[PBEsol+U] orthorhombic AgCoF₄ (space group Cmmm) (remark: not the ground state): mean atomic volume = 13.7 Å3/atom
[PBEsol] 1T-PdSe2 (space group P-3m1), Sn substituting for Pd, 1 in 9 (remark: doubtful: it includes the strain energy of another functional's geometry): substitution energy = 0.32 eV
[HSE06] orthorhombic PtSi (space group Pnma), (110) surface, 4.5 Å film: calculated Eg = 0.00 eV; vs measured: bulk PtSi (B31, Pnma): band gap = 0 eV (a metal, no gap)
[LDA] MgInBr3 (space group Pnma), neutral Mg vacancy, 40-atom cell, from the pure elements (remark: doubtful: it includes the strain energy of another functional's geometry): formation enthalpy = 3.81 eV
[HSE06] cubic Zr₃ScCo₈Al₄ (space group Pm3̄m) (remark: doubtful): mean atomic volume = 14.9 Å3/atom
[r²SCAN] Nb2VPd9 (space group P4/mmm), neutral Pd vacancy (site 3 of 4), 24-atom cell (remark: doubtful): density of states N(E) averaged over approximately EF ± 0.4 eV = 0.653 states/eV per atom
[r²SCAN] tetragonal RuNbO₄ (110) (space group I4₁md), 9.6 Å film: density of states N(E) averaged over approximately EF ± 0.2 eV = 0.239 states/eV per atom, spin polarisation in the vicinity of the Fermi level = -81.48 %, maximum site-projected spin moment = 0.771 μB
[HSE06+D3(BJ)] HfPt2Se3Te3 (space group Cm), sheet, 2 layers (remark: doubtful: this k-mesh is coarse for a metal): conduction band minimum below the vacuum level = 4.40 eV
[PBEsol] hexagonal UAuSn (112̄0) (space group P6₃/mmc), 7.5 Å film: surface energy σ = 1.06 J/m^2
[r²SCAN] tetragonal FeCuAl (space group P4/nmm): density of states N(E) averaged over approximately EF ± 0.2 eV = 0.419 states/eV per atom, spin polarisation in the vicinity of the Fermi level = -28.70 %, maximum site-projected spin moment = 2.532 μB
[r²SCAN+SOC] tetragonal La₅Ag₄Sn (space group P4/mmm): density of states N(E) averaged over approximately EF ± 0.2 eV = 0.896 states/eV per atom
[HSE06] trigonal Zr₂Ni₄InGa (space group P3̄m1) (remark: doubtful: it includes the strain energy of another functional's geometry): formation enthalpy = -0.51 eV/atom
[PBEsol] tetragonal Ta₆VFe (space group I4/mmm): calculated Eg = 0.00 eV
[r²SCAN] SrSiVBiO8 (space group P3) (remark: doubtful: the cell is unstable against strain in DFT): G_VRH = 26.35 GPa, modulus of elasticity (Hill average) = 67.58 GPa, VRH Poisson's ratio = 0.282, longitudinal sound speed in the polycrystalline material = 4.075 km s⁻¹, shear sound speed (polycrystalline) = 2.244 km s⁻¹, Debye temperature ΘD from the average sound velocity = 314.1 K
[r²SCAN+SOC] monoclinic Hf₃Zr₃Ti₂N₈ (space group Cm): density of states N(E) averaged over approximately EF ± 0.4 eV = 0.360 states/eV per atom
[LDA+U+SOC] cubic KRbU₂O₆ (space group Fm3̄m) (remark: doubtful): hole effective mass mh* harmonically averaged over directions = 0.679 m₀
[rVV10] monoclinic niobium pentaiodide (space group P2₁/c): formation enthalpy = -0.86 eV/atom; vs measured: NbI5 (phase not stated): formation enthalpy = -268.6 kJ/mol (298 K)
[r²SCAN] PdNiIn2Bi (space group P3m1): formation enthalpy = -0.17 eV/atom
[r²SCAN+rVV10] tetragonal strontium orthostannate (space group P4₂/ncm), Mo_Sn center, 1 in 4: M_tot per cell = 2 μB
[PBEsol] tetragonal holmium orthovanadate (100) (space group I4₁/amd), 7.1 Å film: net magnetization = 0.67 μB/atom
[LDA] Fe4B3 (space group C2/c), (001) surface, 3.7 Å film: WF = 4.60 eV
[PET-OMat-S (machine-learned potential)] rhombohedral CaHgBr₂ (112̄0) (space group R3̄m), 10.4 Å film: surface energy σ = 0.19 J/m^2
[HSE06] monoclinic lanthanum orthoantimonate (space group C2/c), P_O center (4-fold site), 1 in 16 (remark: doubtful): calculated maximum bandgap in the neighbourhood of the Fermi energy = 1.382 eV
[HSE06] cubic Ba₂WInO₆ (space group Fm3̄m), La_Ba center, 1 in 8 (remark: doubtful: the cells may be in different spin or electronic states, so their differences needn't come from the stated change): density of states N(E) averaged over approximately EF ± 0.4 eV = 0.484 states/eV per atom
[r²SCAN] Y4Zr3O12 (space group R-3), (0001) surface, 8.8 Å film: ionization potential (IP) = 6.96 eV
[optB88-vdW] Nb6VPd (space group I4/mmm), Pt substituting for Pd, 1 in 4: density of states N(E) averaged over approximately EF ± 0.4 eV = 1.036 states/eV per atom
[HSE06] MgAgSn (space group I4/mmm), (110) surface, 4.5 Å film: calculated Eg = 0.00 eV
[PBEsol] GaGe3C3N (space group Pm): Debye temperature ΘD from the average sound velocity = 700.3 K
[SevenNet-l3i5 (machine-learned potential)] FeAl3Si2 (space group Pbcn): formation enthalpy = -0.28 eV/atom
[MACE-MPA-0 (machine-learned potential)] tetragonal BeHg₃Te₄ (space group I4̄2m): mean atomic volume = 33.1 Å3/atom
[LDA] orthorhombic CaPb₄S₅ (001) (space group Immm), 10.4 Å film: ionization potential (IP) = 4.65 eV
[r²SCAN] tetragonal Ba₂CoSi₂O₇: a-axis length = 8.228 Å, lattice constant c = 5.413 Å; vs measured: a = 8.171, c = 5.337 Å (293 K, diffraction)